According to HSE, Ag3RhS3 (R-3c) has a calculated electronic band gap of 1.4 eV. According to HSE, Gd3TiO6 (Ia-3) has a calculated electronic band gap of 2.0 eV. At the HSE level, calcium indium oxide (CaIn2O4) (Fd-3m) shows a calculated electronic band gap of 3.6 eV. Measurements on CaIn2O4 (Pnma) find a band gap of 3.2 eV (powder, approximate, RuO2-loaded photocatalyst). According to r²SCAN, AlC4NSi4 (Pmc2_1) has a calculated electronic band gap of 2.8 eV. According to DD-RSH-CAM with spin-orbit coupling, GeLi2PbS3 (R3m) has a calculated electronic band gap of 1.5 eV. At the DD-r2SCANH with spin-orbit coupling level, MoSeS (P3m1) shows a calculated electronic band gap of 0.9 eV. Measurements on MoSeS (Janus 1H monolayer, P3m1) find an optical gap of 1.75 eV (monolayer, 77 K, photoluminescence). According to r²SCAN, Nb2Ru (P-3m1) has a calculated electronic band gap of 0.0 eV. According to HSE, TcSi22O44(PO4) (C2) has a calculated electronic band gap of 3.3 eV. At the HSE06+D3 level, CdGeLi2S2Se2 (Pmn2_1) shows a calculated electronic band gap of 3.1 eV. At the HSE level, O13Sn5ZnZr (C2/m) shows a calculated electronic band gap of 3.0 eV. At the r2SCAN+rVV10 level, CsTe2Ti (R-3m) (NSP calculation) shows a calculated electronic band gap of 0.0 eV. At the HSE level, RbFeSe2 (C2/c) shows a calculated electronic band gap of 2.0 eV. According to HSE, PtIr6Sb6Te4S6 (P1) has a calculated electronic band gap of 1.0 eV. At the HSE level, Li4NiSn4O12 (I212121) shows a calculated electronic band gap of 3.0 eV. According to r2SCAN+U, Sr3Ca9N8 (R-3) has a calculated electronic band gap of 1.2 eV. According to r2SCAN+rVV10, BaPt3Sc (P-3m1) has a calculated electronic band gap of 0.0 eV. At the r²SCAN level, Zr3O (R32) shows a calculated electronic band gap of 0.0 eV. According to HSE, AlB6GdO18Sr5Y (P1) has a calculated electronic band gap of 2.0 eV. At the HSE level, RaS4Se3 (P3) shows a calculated electronic band gap of 2.1 eV. According to HSE, AcLuS3 (Pnma) has a calculated electronic band gap of 1.5 eV. According to DD-r2SCANH with spin-orbit coupling, Ag2CdCu2MgSi2Te8 (P1) has a calculated electronic band gap of 1.6 eV. At the HSE level, I2S2Ta (C2/m) shows a calculated electronic band gap of 2.3 eV. According to DD-r2SCANH with spin-orbit coupling, YGaSe2 (R-3m) has a calculated electronic band gap of 1.1 eV. According to SCAN, K8OSe3 (I4/mmm) has a calculated electronic band gap of 2.0 eV. At the r2SCAN0 level, Ba24CuHf5O36 (P-1) shows a calculated electronic band gap of 2.1 eV. According to B3LYP, Ca27RuC26Se9 (P3m1) has a calculated electronic band gap of 2.5 eV. At the HSE06 with spin-orbit coupling level, BeCu2GeS4 (I-42m) shows a calculated electronic band gap of 1.5 eV. At the r2SCAN+rVV10 level, Hg2ITl (Cmcm) shows a calculated electronic band gap of 0.5 eV. At the GGA-PBEsol level, Sr7Ru2O12 (Pbam) shows a calculated electronic band gap of 0.8 eV. According to DD-RSH-CAM with spin-orbit coupling, CaCl6Cs2Zn (Fm-3m) has a calculated electronic band gap of 7.7 eV. At the HSE06+D3 level, As11AuBr12S12 (P1) shows a calculated electronic band gap of 1.1 eV. At the r2SCANh level, MoSb2O8 (P21) shows a calculated electronic band gap of 2.6 eV.